half-Heusler YPtSb | CHGNet 0.3.0 (machine-learned potential) | volume 24 Å³ per atom; vs experimental value: volume 23.05 Å³/atom (diffraction)
SiO2 (C2) | revPBE | calculated smallest direct gap 6.566 eV; vs experimental value: SiO2 (P42/mnm): optical gap 8.75 eV (single crystal, 290 K, optical absorption threshold)
ZnIn2Te4 (I-4), at 1.5 GPa | DFT-PBEsol | lattice constant a 6.016 Å | lattice constant c 12.10 Å | density 6.107 g/cm³ | mean distance to the nearest neighbour 2.671 Å | shortest distance from Zn to its first shell of neighbours 2.624 Å | longest distance from Zn to its first shell of neighbours 2.624 Å; vs experimental value: ZnIn2Te4 (I-4) at ambient pressure: density 5.8 g/cm³; ZnIn2Te4 (defect chalcopyrite, I-4) at ambient pressure: a = 6.122, c = 12.24 Å (298 K)
CoRhAl<sub>2</sub> (P4/mmm) | DFT-PBE | calculated band gap 0.0 eV
CaCo2CO (Fmmm), at 8 GPa | DFT-PBE | lattice constant a 6.951 Å | lattice constant b 8.570 Å | lattice constant c 8.719 Å | density 4.756 g/cm³ | mean distance to the nearest neighbour 1.968 Å | shortest distance from Ca to its first shell of neighbours 2.853 Å
ordered Sc<sub>0.8</sub>In<sub>0.2</sub>N (Immm), +1.2% axial strain in the [001] direction | DFT-PBEsol | volume 12 Å³ per atom
YAlN<sub>2</sub> (R3m) | DFT-PBEsol | lowest optical phonon at the zone centre (negative if imaginary) 131.2 cm⁻¹ | mean electronic relative permittivity 6.548 | long-wavelength refractive index (mean over directions) 2.559 | birefringence (extraordinary less ordinary index) -0.186
BaCaTi2O6 (Amm2) | rSCAN | hole mass (harmonic mean over directions) 1.282 m_e
Ti<sub>2</sub>IrNiSi<sub>2</sub> (Pmn2<sub>1</sub>), -1.5% (100) biaxial strain | DFT (r2SCAN) | density of states within about 0.4 eV of the Fermi level 0.603 states/eV per atom | energy relative to the unstrained cell 6.854 meV/atom | mean in-plane stress, positive in tension -5.170 GPa
ordered ZnSi<sub>0.5</sub>Ge<sub>0.5</sub>Sb<sub>2</sub> (Pc) | MACE-MPA-0 (machine-learned potential) (remark: without LO-TO splitting) | highest zone-center phonon 312 cm⁻¹
ZrSeTe, freestanding sheet, -1% in-plane uniaxial strain perpendicular to the shortest lattice vector | DFT (LDA) | work function 5.1 eV
LaC<sub>6</sub> (Pm-3m) | DFT-PBEsol | density of states within about 0.2 eV of the Fermi level 0.496 states/eV per atom
InAl3O6 (R3), R3 order with 50% unlike pairs | r2SCAN+rVV10 | calculated band gap 4.2 eV
P<sub>2</sub>O<sub>2</sub>S (I4/mmm) | MACE-MPA-0 (machine-learned potential) | lowest optical phonon at the zone centre (negative if imaginary) -408.1 cm⁻¹
ordered GaP<sub>0.5</sub>As<sub>0.5</sub> (Pmn2<sub>1</sub>), +2% biaxial strain parallel to (001), zero out-of-plane strain | GFN1-xTB (tight binding) (remark: without LO-TO splitting) | highest zone-center phonon 301 cm⁻¹
Ga<sub>3</sub>AsSb<sub>2</sub> (Imm2), [010]–[001] shear strain: +1.8% | MACE-MPA-0 (machine-learned potential) | energy relative to the unstrained cell 1.056 meV/atom | shear stress 0.678 GPa
ordered PbS<sub>0.9</sub>Se<sub>0.1</sub> (C2/m), +1.5% axial strain in the [001] direction | DFT-PBEsol | volume 26 Å³ per atom
NbZrSi<sub>2</sub>O<sub>8</sub> (I-4m2) | DFT-PBEsol | lattice constant a 6.593 Å | lattice constant c 5.924 Å | density 4.749 g/cm³ | mean distance to the nearest neighbour 1.714 Å
Zr3STe5 (P3m1), -2% biaxial strain in the (0001) plane | PBE+D3(BJ) | volume 27 Å³ per atom
SiWSe<sub>5</sub> (I4mm) | PET-OMAD-S (machine-learned potential) (remark: without LO-TO splitting) | highest zone-center phonon 285 cm⁻¹
Mg5AgAuZn5 (Pm), -1.5% biaxial strain in the (010) plane | DFT-PBE (remark: doubtful: the average over energy may be far from the value at the Fermi level itself, and can even change the other way) | density of states within about 0.4 eV of the Fermi level 0.337 states/eV per atom
ordered W<sub>0.8</sub>Mo<sub>0.2</sub>N (P-6m2) | DFT-PBE | density of states within about 0.2 eV of the Fermi level 0.519 states/eV per atom
Ti<sub>2</sub>Ga (P6<sub>3</sub>/mmc), under 2.5 GPa | DFT (LDA) | density of states within about 0.2 eV of the Fermi level 1.094 states/eV per atom
Pd<sub>3</sub>Co<sub>3</sub>Sn<sub>2</sub> (R-3m) | PET-OMat-S (machine-learned potential) | volume 15 Å³ per atom